LaMn2B2 (Fmmm)
functional: DFT-PBEsol
volume: 13.8 Å^3/atom

V3IrRh (Cmmm)
functional: DFT-PBEsol
volume: 13.3 Å^3/atom

Hg2ZnS3 (Cmc21)
functional: hybrid DFT (HSE06)
volume: 23.7 Å^3/atom

Ca2O12Se2SiTi (C2)
functional: hybrid DFT (HSE06)
volume: 11.5 Å^3/atom

CdPo (F-43m)
functional: DFT (r2SCAN)
volume: 38.5 Å^3/atom
observed: volume 37.01 Å³/atom (diffraction)

Y5NiTe4 (I4/m)
functional: DFT-PBEsol
volume: 27.0 Å^3/atom

Co-Ag-Cu compound Co2AgCu (R-3m)
functional: DFT-PBEsol
volume: 12.4 Å^3/atom

LiMn3Pt4Sn4 (P-43m)
functional: r²SCAN+rVV10
volume: 19.7 Å^3/atom

AsCaMg2Sb (P3m1)
functional: DFT-PBEsol
volume: 25.3 Å^3/atom

Ni10HgAu (C2/m)
functional: DFT-PBEsol
volume: 11.7 Å^3/atom

Hf4C3N (P4/mmm)
functional: DFT-PBEsol
volume: 12.0 Å^3/atom

aluminum gallium telluride (AlGa5Te6) (Cm)
functional: rVV10
remark: doubtful: it relaxed to a cell whose proportions differ from the given one's by over 8%
volume: 31.8 Å^3/atom

sodium platinum sulfide (Na2PtS2) (Immm)
functional: DFT-PBEsol
volume: 19.7 Å^3/atom

Au6Cu (I4/mmm)
functional: EAM (force field)
remark: doubtful: the cells may differ in a second way, such as a distortion that only some of them made, so their differences needn't come from the stated change
volume: 16.3 Å^3/atom

MnRh5In4 (P4/mmm)
functional: DFT (r2SCAN)
volume: 16.0 Å^3/atom

nickel tin arsenide (Ni5SnAs2) (Immm)
functional: DFT-PBEsol
volume: 13.2 Å^3/atom

NbPd2 (I4/mmm)
functional: DFT (r2SCAN)
volume: 15.9 Å^3/atom

La-Y-Sc compound La4Y4Sc (I4/mmm)
functional: PBEsol+SOC
volume: 31.7 Å^3/atom

FePtCu (Imm2)
functional: DFT (r2SCAN)
volume: 13.1 Å^3/atom

strontium bismuth oxide (Sr3Bi2O) (Cmcm)
functional: SevenNet-0 (machine-learned potential)
volume: 32.7 Å^3/atom

rubidium potassium titanium chloride (RbK2TiCl6) (R-3)
functional: PET-OMat-S (machine-learned potential)
volume: 32.3 Å^3/atom

Ga2In2S3Se (Cm)
functional: SevenNet-0+D3(BJ) (machine-learned potential)
volume: 24.7 Å^3/atom

InBiO4 (Cmmm)
functional: r²SCAN+D3(BJ)-ATM
volume: 13.3 Å^3/atom

BaCo2F6 (P-31m)
functional: hybrid DFT (HSE06)
volume: 15.8 Å^3/atom

titanium niobium nitride (Ti2Nb3N5) (C2/m)
functional: PET-MAD-S 1.6 (machine-learned potential)
volume: 10.3 Å^3/atom

GeNi2SiTi2 (Pmc2_1)
functional: DFT-PBEsol
volume: 13.1 Å^3/atom

HfZrAuAg (P4mm)
functional: DFT (r2SCAN)
volume: 19.6 Å^3/atom

Ag4AlIn3Se8 (C2)
functional: DFT-PBEsol
volume: 26.5 Å^3/atom

Pb4S3Se2Sn (Imm2)
functional: hybrid DFT (HSE06)
volume: 27.3 Å^3/atom

magnesium mercury telluride (MgHgTe2) (P3m1)
functional: PET-MAD-S 1.6 (machine-learned potential)
volume: 34.7 Å^3/atom

mercury indium lead bromide (HgIn2PbBr4) (C2/m)
functional: SevenNet-l3i5 (machine-learned potential)
remark: doubtful: it relaxed to a cell whose proportions differ from the given one's by over 8%
volume: 36.5 Å^3/atom

rock-salt AsIn
functional: DFT (r2SCAN)
volume: 22.9 Å^3/atom
observed: AsIn (F-43m): volume 27.79 Å³/atom (diffraction)